Simulation summary

[r2SCAN+SOC] tetragonal Pt3Zn intermetallic (#139): density of states N(E) averaged over approximately E_F ± 0.2 eV = 0.915 states/eV per atom, ⟨v_F⟩ = 2.292 10⁵ m/s
[LAK] Ga3AlN3P (P3m1): density of states N(E) averaged over approximately E_F ± 0.2 eV = 0.041 states/eV per atom
[v2-sregTM] monoclinic ordered In0.5Al1.5NAs (#8): density of states N(E) averaged over approximately E_F ± 0.2 eV = 0.105 states/eV per atom
[r2SCAN meta-GGA] orthorhombic WGeSi (#43): density of states N(E) averaged over approximately E_F ± 0.2 eV = 0.371 states/eV per atom, direction-averaged ω_p = 3.346 eV, orientationally averaged ρλ figure of merit = 20.34 10⁻¹⁶ Ω m²
[r2SCAN meta-GGA] trigonal PtB (platinum boride) (#164): density of states N(E) averaged over approximately E_F ± 0.2 eV = 0.086 states/eV per atom, direction-averaged ω_p = 3.353 eV, basal-plane Drude plasma energy ħω_p = 3.845 eV, unscreened plasma frequency along c = 2.039 eV, orientationally averaged ρλ figure of merit = 33.96 10⁻¹⁶ Ω m², basal-plane ρλ = 25.65 10⁻¹⁶ Ω m²
[DFT (PBEsol)] tetragonal LaAgTe (lanthanum silver telluride) (#129), +1.5% [100] uniaxial strain: density of states N(E) averaged over approximately E_F ± 0.2 eV = 0.260 states/eV per atom, strain energy = 0.683 meV/atom, axial stress under uniaxial loading (tensile positive) = 0.504 GPa
[r2SCAN meta-GGA] orthorhombic Ba2Ag3Ga intermetallic (#25): density of states N(E) averaged over approximately E_F ± 0.2 eV = 0.596 states/eV per atom
[revTPSS] cubic Mg2NiAu intermetallic (#225), fixed Mg2NiCu cell: density of states N(E) averaged over approximately E_F ± 0.2 eV = 0.396 states/eV per atom, ⟨v_F⟩ = 8.522 10⁵ m/s, maximum atom-resolved spin moment = 0.000 μB
[HSE06 hybrid DFT] tetragonal CaPdAlSi2 (calcium palladium aluminum silicide) (#119), under biaxial strain of +1.2% in the (100) plane: density of states N(E) averaged over approximately E_F ± 0.2 eV = 0.176 states/eV per atom, strain energy = 3.591 meV/atom, half-trace of the in-plane stress tensor (compression negative) = 2.598 GPa
[SCAN+rVV10] cubic Mg2PtAg intermetallic (#225): density of states N(E) averaged over approximately E_F ± 0.2 eV = 0.289 states/eV per atom, ⟨v_F⟩ = 11.00 10⁵ m/s
[rVV10] PbHgSeTe (P-6m2): density of states N(E) averaged over approximately E_F ± 0.2 eV = 0.180 states/eV per atom
[optB88-vdW] tetragonal Cu3Sn intermetallic (#139): density of states N(E) averaged over approximately E_F ± 0.2 eV = 0.271 states/eV per atom, ⟨v_F⟩ = 9.269 10⁵ m/s
[WC] orthorhombic Nb3Pd intermetallic (#65) (remark: doubtful): density of states N(E) averaged over approximately E_F ± 0.2 eV = 0.871 states/eV per atom
[optB88-vdW] hexagonal SrPt3Zn2 intermetallic (#191): density of states N(E) averaged over approximately E_F ± 0.2 eV = 0.345 states/eV per atom
[HISS] cubic ordered Mg0.5Zn0.5Sr (#225), fixed MgLa2Zn cell: density of states N(E) averaged over approximately E_F ± 0.2 eV = 0.604 states/eV per atom, ⟨v_F⟩ = 5.724 10⁵ m/s
[vdW-DF-cx] cubic CdO (cadmium oxide) (#225): density of states N(E) averaged over approximately E_F ± 0.2 eV = 0.235 states/eV per atom, ⟨v_F⟩ = 2.357 10⁵ m/s
[r2SCAN+SOC] trigonal ordered In0.75Al0.25As0.25Sb0.75 (#156): density of states N(E) averaged over approximately E_F ± 0.2 eV = 0.018 states/eV per atom
[vdW-DF-cx] orthorhombic Nb5Al intermetallic (#65): density of states N(E) averaged over approximately E_F ± 0.2 eV = 0.906 states/eV per atom
[WC] rhombohedral ScFeO3 (scandium iron oxide) (#167): density of states N(E) averaged over approximately E_F ± 0.2 eV = 0.813 states/eV per atom, degree of spin polarisation around E_F = -55.90 %, maximum atom-resolved spin moment = 2.960 μB; vs measured: ScFeO3 (R3c): ordered moment 3.71 μB (for Fe, 5 K, neutron powder diffraction)
[HSE06 hybrid DFT] hexagonal Zn2C (zinc carbide) (#194): density of states N(E) averaged over approximately E_F ± 0.2 eV = 0.275 states/eV per atom
[r2SCAN meta-GGA] trigonal MoAlSi (molybdenum aluminum silicide) (#153), fixed TaAlSi cell: density of states N(E) averaged over approximately E_F ± 0.2 eV = 0.557 states/eV per atom
[DFT (PBEsol)] Rh2Sn3Pb (Fmm2): density of states N(E) averaged over approximately E_F ± 0.2 eV = 0.414 states/eV per atom
[DFT (PBEsol)] orthorhombic Mo5Ru3 intermetallic (#65), fixed Ta5Ru3 cell: density of states N(E) averaged over approximately E_F ± 0.2 eV = 1.038 states/eV per atom
[HSE06 hybrid DFT] tetragonal CaZn2AlSi (calcium zinc aluminum silicide) (#119): density of states N(E) averaged over approximately E_F ± 0.2 eV = 0.150 states/eV per atom